Calculated properties

NaCa3VO6 (R-3c)
functional: PBE+U
net magnetization: 0.00 μ_B/atom

Ti6VSiC4 (P-6m2), (10-10) biaxial strain, ε = +2%
functional: SCAN
net magnetization: 0.11 μ_B/atom

MnS (F-43m), at 2 GPa
functional: GGA-PBE
net magnetization: 2.44 μ_B/atom

L10 PtFe (P4/mmm), at 1.5 GPa
functional: GGA-PBEsol
net magnetization: 0.00 μ_B/atom
observed: PtFe (P4/mmm) at ambient pressure: net moment = 1.7 μB/atom

BaCrO3 (Pm-3m), on the lattice of BaMoO3
functional: r2SCAN meta-GGA
net magnetization: 0.40 μ_B/atom

CeC3O6H3 (R3m), +2% biaxial strain in the (0001) plane
functional: GGA-PBEsol
net magnetization: 0.08 μ_B/atom

NaAlMnO4 (P6222)
functional: PBE+U
net magnetization: 0.43 μ_B/atom

NiTeO3F (P21/c)
functional: r2SCAN meta-GGA
net magnetization: 0.00 μ_B/atom

CeB6 (Pm-3m), -0.5% [111] uniaxial strain
functional: DFT-LDA
net magnetization: 0.09 μ_B/atom

La2FeAlO6 (Fm-3m)
functional: WC
net magnetization: 0.38 μ_B/atom

MnBr2 (P-3m1)
functional: LAK
remark: not the ground state
net magnetization: 1.67 μ_B/atom

CrMn2GaN (P4/mmm), P4/mmm ordering, 33% unlike pairs
functional: DFT-LDA
net magnetization: 0.41 μ_B/atom

IrNi2Au (Pmmm), at 4.5 GPa
functional: MS2
remark: doubtful
net magnetization: 0.41 μ_B/atom

CoFe (Imma), relaxed from Imma
functional: GGA-PBE
net magnetization: 2.20 μ_B/atom
observed: CoFe (Pm-3m): saturation moment per atom = 2.5 μB (0 K)

CrFePt2 (Pmmm)
functional: GGA-PBE
net magnetization: 0.00 μ_B/atom

MnFe2PtNi8 (Pmm2)
functional: r2SCAN meta-GGA
net magnetization: 1.33 μ_B/atom

Rb2VI6O18 (P-1)
functional: r2SCAN meta-GGA
net magnetization: 0.04 μ_B/atom

MnNi2 (I4/mmm), on the lattice of VNi2
functional: WC
net magnetization: 0.95 μ_B/atom

Cs2Ni3ZrF12 (R-3m)
functional: r2SCAN meta-GGA
net magnetization: 0.11 μ_B/atom

TiRu3CN3 (P3m1), on the lattice of TiMo3CN3
functional: GGA-PBE
net magnetization: 0.07 μ_B/atom

NaCuVN2 (P-4m2)
functional: GGA-PBEsol
net magnetization: 0.15 μ_B/atom

CuFeI4 (Cm), (001) biaxial strain, ε = -3%
functional: DFT-LDA
net magnetization: 0.65 μ_B/atom

Sc3Co2PtSn3 (P-62m)
functional: GGA-PBE
net magnetization: 0.00 μ_B/atom

Li2Cr3NbO8 (R-3m), in the Li2Ti3NbO8 lattice
functional: GGA-PBE
net magnetization: 0.64 μ_B/atom